Lu2Ni2Al (Immm) by PBEsol → formation energy from the elements -0.58 eV atom⁻¹
samarium scandium oxide (SmScO3) (Pnma) by r²SCAN → electronic contribution to the dielectric constant from r2SCAN 4.47
magnesium selenate (MgSeO4) (Pnma) by HSE06 → calculated smallest valence-to-conduction band separation at the same k-point 5.68 eV
K2AgP (Cmcm), (100)-oriented surface by r²SCAN → surface energy γ 0.32 J/m^2
LiSi3P3 (Pmc21) by DD-r2SCANH → Eg^dir − Eg (DD-r2SCANH) 0.02 eV
Pd4AlSi (Pnma) by r²SCAN → atomic volume 14.6 Å^3/atom
SrTm2O4 (Pnma) by r2SCAN+rVV10 → G-modulus 79 GPa, E 198 GPa
Ag2Ga2Te3Se (C2) by HSE06 with spin-orbit coupling where it matters, at 300 K → density of states effective mass of holes calculated with the HSE06 hybrid functional 0.36 mₑ
Hf2Ta2Rh (I4/mmm) by r²SCAN → calculated density 14.91 g/cc, energy above the lowest-energy combination of other phases 18 meV per atom, cohesive energy per atom 7.19 eV atom⁻¹, Fermi-level density of states 0.93 per eV per atom
Ca3Fe3N5 (P1) by r²SCAN → incompressibility 108 GPa
Hf6Ni8Be15 (Fm-3m) by r²SCAN → incompressibility 156 GPa
In2TeSe2 (I41md) by r2SCAN+rVV10 → calculated density 5.05 g/cc, energy above the lowest-energy combination of other phases 9 meV per atom, cohesive energy per atom 3.22 eV atom⁻¹
Fe3Co3Ge2 (Pmmm) by r²SCAN → largest atom-resolved magnetic moment 2.97 μ_B, spontaneous magnetization 1.44 T, Fermi-level spin polarization magnitude 19 %, energetic preference for ferromagnetism over the lowest-lying alternative ordering 92 meV per magnetic atom
inverse Heusler Mn2CoSi (F-43m), neutral Co vacancy by r²SCAN → vacancy-induced change in total magnetic moment -3 μ_B
Mg2HfZr2 (I4/mmm), (001)-oriented surface by RPBE → RPBE adsorption energy of H -0.03 eV, OH adsorption energy (RPBE) -1.304 eV, relative adsorption energy Ead(H) − Ead(OH) at the RPBE level 1.27 eV
Nb4CoSi (P4/mcc), (100) surface, no spin by PBEsol → surface energy γ 2.89 J/m^2
PmTiSbO6 (P312) by DD-r2SCANH (remark: 4f levels left out) → Eg^dir − Eg (DD-r2SCANH) 0.21 eV
Tm2TiO5 (Pnma) by the Hubbard-I limit (on PBEsol, with multiplets scaled to measurement) → f-ion valence in the Hubbard-I approximation 3, Hubbard-I charge-transfer energy ΔCT (filled bands → f shell) 5.5 eV
Hg2Cd2ZnSe5 (I-4m2) by r2SCAN+rVV10 → lowest E_f (antisite pair) -0.10 eV
2H-tungsten(IV) selenide by vdW-DF-cx → net magnetization 0.00 Bohr magnetons per atom
Ti10CoSnSb4 (I422) by r²SCAN → incompressibility 126 GPa
alpha-trizinc diphosphide (P42/nmc) by r²SCAN → calculated density 4.69 g/cc, energy above the lowest-energy combination of other phases -72 meV per atom, cohesive energy per atom 2.51 eV atom⁻¹; vs experimental value: density = 4.55 g/cm³ (tetragonal, 286 K)
Ag7TaS6 (Pc) by r2SCANh → calculated Eg 1.65 eV
Ga8GeO14 (Pmc21) by r²SCAN → G-modulus 54 GPa, E 139 GPa
Sc3Te2Se (C2/m) by r2SCAN+rVV10 → atomic volume 23.5 Å^3/atom
Ti4GeSb2 (I4/mcm), (110)-oriented surface by RPBE → RPBE molecular adsorption energy of NH3 -0.60 eV
In2Te5(I) (Cc), interstitial Al by r2SCAN+rVV10, against HSE06's band edges → deepest defect transition level, from the nearer of the VBM and CBM 0.66 eV
α-bismuth sesquioxide, (010)-oriented surface by r2SCAN+rVV10 → ionization potential (IP) 5.22 eV
Li4Zr3O8 (P2/c) by r²SCAN → electron polaron level depth (E_CBM − ε_pol) 1.53 eV, stabilization energy due to electron self-trapping 0.30 eV, energy level below the CBM of an electron self-trapped on Zr 1.53 eV
Zr4C2O (C2/m) by r²SCAN → atomic volume 14.5 Å^3/atom
neodymium hafnium oxide (Nd2Hf2O7) (Fd-3m) by r²SCAN → calculated density 8.30 g/cc, energy above the lowest-energy combination of other phases -67 meV per atom; vs experimental value: density = 8.38 g/cm³
YCo2Ge2 (I4/mmm) by r²SCAN → Wulff shape elongation 1, flatness of the minimum-surface-energy crystal shape 1.49, average surface energy of the equilibrium crystal shape 1.413 J/m^2, formation energy of a 5 nm nanoparticle -0.370 eV atom⁻¹, sphericity of the Wulff shape 0.89